Q: What does DFT-r2SCAN give for LaScGa4 in P6/mmm?
A: The volume is 20 Å³ per atom.

Task: estimate the DFT-r2SCAN result for ErAg2In in Fm-3m.
Answer: volume 20 Å³ per atom
In the lab, it shows a volume of 20.37 Å³/atom (diffraction).